DFT results

half-Heusler titanium nickel tin was studied in PBE0, where its ΘD equals 421 K. In experiments on it, the Debye temperature is 417 K (calorimetric, low-temperature specific heat).
Within r²SCANh, dimorphite (tetraarsenic trisulfide) is found to have a K0 of 6 GPa. In the lab, it shows a bulk modulus of 17 GPa (β, 298 K, isothermal).
pyrochlore yttrium dititanate was studied in GGA-PBEsol (remark: the highest of several), where its νLO(Γ) equals 716 1/cm.
Mn5Si3-type Zr5Si3 (P63/mcm) was studied in GGA-PBE, where its formation energy from the elements equals -0.8 eV atom⁻¹. Experiment gives it a formation enthalpy of -576.1 kJ/mol, or -0.7464 eV/atom (hexagonal).
Within LAK, orthorhombic FeLuO3 (#62) (remark: in its own antiferromagnetic order) is found to have a magnetization M of 0.0 Bohr magnetons per atom. In experiments on FeLuO3 (Pnma), the saturation moment per atom is 0.0108 μB (orthoferrite, in a saturating field, weak ferromagnetic moment of canted antiferromagnet).
MgB4 (Pnma) (on the r2SCAN structure) was studied in diffusion Monte Carlo, where its cohesive energy equals 5.26 eV atom⁻¹.
Within r2SCAN meta-GGA, triiron silicide (Fe3Si) (#225) is found to have a formation energy from the elements of -0.2 eV atom⁻¹. In experiments on it, the formation enthalpy is -93.8 kJ/mol (298 K).
beta-sodium borohydride (#137) was studied in r²SCAN0, where its formation energy from the elements equals -0.4 eV atom⁻¹. In experiments on NaBH4 (Fm-3m), the formation enthalpy is -183.4 kJ/mol (powder, 298.15 K, calorimetry of hydrolysis in aqueous HCl).
BaEu2ZnO5 (Pnma) was studied in B3LYP, where its cell parameter a equals 12.640 Å, its unit-cell edge length b equals 5.833 Å and its length of lattice vector c equals 7.288 Å. Experiment gives BaEu2ZnO5 (Pnma) a = 12.536, b = 5.791, c = 7.179 Å (diffraction, on the paper's own axes).
Within revPBE+D3, barium zinc pyrophosphate (BaZnP2O7) (#2) is found to have a volume per atom of 13 Å³/atom. In experiments on it, the volume is 13.01 Å³/atom (diffraction).
CaMg2 intermetallic (#194) was studied in revPBE, where its volume per atom equals 29 Å³/atom. In the lab, it shows a volume of 28.62 Å³/atom (diffraction).
gamma-copper(I) iodide (#216) was studied in BLYP (remark: without LO-TO splitting), where its highest-frequency Γ mode without LO–TO splitting equals 96 1/cm. Experimentally, it has a highest zone-centre phonon of 126 cm⁻¹ (300 K, inelastic neutron scattering).
ordered GaSn0.5Ge0.5S3 (#43) was studied in GGA-PBEsol, where its formation energy from the elements equals -0.5 eV atom⁻¹.
portlandite calcium hydroxide was studied in BLYP, where its K0 equals 21 GPa. Experiment gives it a bulk modulus of 39.6 GPa (trigonal portlandite (brucite group), single crystal, Brillouin spectroscopy).
monticellite (calcium magnesium orthosilicate) (#62) was studied in HSEsol, where its formation energy from the elements equals -3.2 eV atom⁻¹. Measurements on it find a formation enthalpy of -2263.1 kJ/mol (monticellite, 298 K).
Sn4As3 (R-3m) was studied in r²SCAN0, where its cell parameter a equals 4.078 Å and its length of lattice vector c equals 36.995 Å. Measurements on it find a = 4.09, c = 36.06 Å (laitakarite type).
B9BaLiO15 (#167) was studied in vdW-DF-cx, where its formation energy from the elements equals -2.6 eV atom⁻¹.
Within HSEsol, 2H-tin disulfide (remark: the highest polar mode's) is found to have a TO phonon frequency at Γ of 357 1/cm.
Within optB88-vdW, copper sulfate (CuSO4) (#62) is found to have a spin magnetic moment μS on the copper atom of 0.57 μ_B. Measurements on it find an ordered moment of 0.8 μB (CuSO4 type, for Cu, neutron diffraction).
Within optB88-vdW, rock-salt SrS (Fm-3m) is found to have a cell parameter a of 6.022 Å. When it is measured, a = 6.02 Å (298 K).
B35 iron germanide was studied in B3LYP, where its cell parameter a equals 5.137 Å and its length of lattice vector c equals 4.277 Å. Measurements on it find a = 5.003 Å (hexagonal, X-ray diffraction).
lithium trihydrogen selenite (Li(H2SeO3)(HSeO3)) (#7) (structure relaxed at the r²SCAN level) was studied in G0W0@r²SCAN, where its calculated minimum direct energy gap equals 7.35 eV. Experiment gives Li(H2SeO3)(HSeO3) (Pc) an optical gap of 4.9 eV (single crystal, 298 K, approximate value, optical absorption edge).
Within r²SCAN+rVV10, Heusler Ru2MnSi (Fm-3m) is found to have a volume per atom of 13 Å³/atom.
Within vdW-DF2, half-Heusler BiGdPd is found to have a C33 of 89.4 GPa, a C44 of 25.9 GPa and a C66 of 25.9 GPa.